crystal; space group; experiment; theory; net magnetic moment μ [μB per atom]
LiFe(O2)2; P42/n; -; HSE06; 0.00
Cu2GaAlTe4; I-4, #82; -; r2SCAN+rVV10; 0.00
ScVH4; P63/mmc, #194; -; r2SCAN; 0.16
Sc3Ti3Al2Ge2; P4mm, #99; -; PBE; 0.00
HgAl2O4; I-4; -; PBE; 0.00
NpPd3Si2; Imma; -; PBE; 0.77
K2LiInSb2; P-4m2, #115; -; PBE; 0.00
cubic HfO2; -; -; HSE06; 0.00
KAgBr3; Pnma, #62; -; r2SCAN+rVV10; 0.00
Lu4O4SeS; C2/c, #15; -; PBE; 0.00
Mg2ZnN2; P-3m1, #164; -; r2SCANh; 0.00
TeClF5; P1; -; r2SCAN+D4; 0.00
double perovskite Ca2NiOsO6; -; saturation moment per atom 0.048 μB (powder, 5 K, SQUID hysteresis loop to 5 T); PBE; 0.00
MgPt3O6; Cmmm, #65; -; r2SCAN; 0.00
CuNiMnO4; Imma, #74; -; r2SCAN+U; 0.57
MnRhPdAs; P4/nmm; -; r2SCAN; 1.07